Task: estimate the HSE06 hybrid DFT result for triclinic Br3 Cl1 Cs1 Cu2 Tl1 (P1, no. 1) (+1.2% biaxial strain in the (001) plane).
Answer: calculated energy gap 3.85 eV

Task: estimate the LAK result for BeCd2ZnS4 (R3m).
Answer: calculated energy gap 2.41 eV

Q: What does HSE06 hybrid DFT give for hexagonal C1 Sc3 Zn1 (P6_3/m, no. 176)?
A: The calculated energy gap is 0.00 eV.

Task: estimate the TASK result for trigonal B1 Ga1 P2 (P3m1, no. 156) (+0.8% biaxial strain in the (10-10) plane).
Answer: calculated energy gap 0.85 eV

Q: What does HSE06 hybrid DFT give for cubic Ca6 Mg2 N1 (Fm-3m, no. 225)?
A: The calculated energy gap is 0.00 eV.

Task: estimate the PBEsol+SOC result for cubic Co4 Ir1 Ta1 (F-43m, no. 216).
Answer: calculated energy gap 0.00 eV

Task: estimate the ωB97X result for orthorhombic Be1 Mg3 Se1 Te3 (Pmm2, no. 25).
Answer: calculated energy gap 7.17 eV

Task: estimate the GLLB-SC result for trigonal Ag1 Al1 Se2 (P3m1, no. 156) (+1% uniaxial strain along [1-100]).
Answer: calculated energy gap 1.95 eV
In the lab, unstrained Ag1 Al1 Se2 (chalcopyrite, I-42d) shows a band gap of 2.55 eV.

Q: What does DD-PBE0 give for ZnTiN2 (I-42d)?
A: The calculated energy gap is 2.62 eV.

Task: estimate the HSE06 hybrid DFT result for In2BNP2 (Cm) (remark: doubtful).
Answer: calculated energy gap 0.43 eV

Q: What does HSE12s give for monoclinic Au1 Cu1 I4 Rb1 Tl1 (C2, no. 5) (+1% uniaxial strain along [100]) (remark: doubtful: the k-points may have missed a band edge, or a crossing of bands)?
A: The calculated energy gap is 3.81 eV.

Q: What does HSE06 hybrid DFT give for orthorhombic Cl3 F1 Nb1 Rb2 (Immm, no. 71)?
A: The calculated energy gap is 0.00 eV.

Q: What does DD-RSH-CAM give for rhombohedral Ag3 K2 Na1 Sb2 (R-3m, no. 166)?
A: The calculated energy gap is 1.60 eV.

Task: estimate the HSE06 hybrid DFT result for monoclinic Au1 Ga1 Mg1 Se3 (Cm, no. 8) (on the lattice of MgAgGaSe3).
Answer: calculated energy gap 0.71 eV

Task: estimate the DSH result for tetragonal Ag1 Al3 P2 Te2 (P-4m2, no. 115) (on the lattice of AgAl3As2Te2).
Answer: calculated energy gap 1.66 eV

Q: What does HSEsol give for TaMnIrRh (Pmmm) (remark: doubtful: it relaxed to a cell whose proportions differ from the given one's by over 8%)?
A: The calculated energy gap is 0.00 eV.

Task: estimate the r2SCAN meta-GGA result for triclinic Au1 I7 Sn2 (P-1, no. 2).
Answer: calculated energy gap 0.82 eV

Task: estimate the HISS result for rhombohedral Al2 In3 P3 Sb2 (R3m, no. 160).
Answer: calculated energy gap 0.56 eV

Q: What does HSE06 hybrid DFT give for monoclinic La3 O12 Ta2 Y2 (Cm, no. 8) (remark: doubtful: a missing or small moment may come from starting with too little spin, or none)?
A: The calculated energy gap is 0.00 eV.

Q: What does HSE06 hybrid DFT give for tetragonal Au1 Cu2 La1 (P4/mmm, no. 123)?
A: The calculated energy gap is 0.00 eV.

Q: What does PBE0-1/3 give for orthorhombic Cd3 Mg1 Se1 Te3 (Pmm2, no. 25)?
A: The calculated energy gap is 2.92 eV.

Q: What does HSE06 hybrid DFT give for Ga3BN2P2 (P3m1) (on the lattice of Al3BN2P2)?
A: The calculated energy gap is 0.00 eV.

Task: estimate the HSE12s result for L10 VPt (+4.5% biaxial strain in the (100) plane, other dimensions held).
Answer: calculated energy gap 0.00 eV

Q: What does MN12-SX give for hexagonal Be (P6_3/mmc, no. 194) (+3.6% shear strain between [0001] and [11-20])?
A: The calculated energy gap is 0.00 eV.
In the lab, unstrained Be (P63/mmc) shows a band gap of 0 eV (a metal, no gap).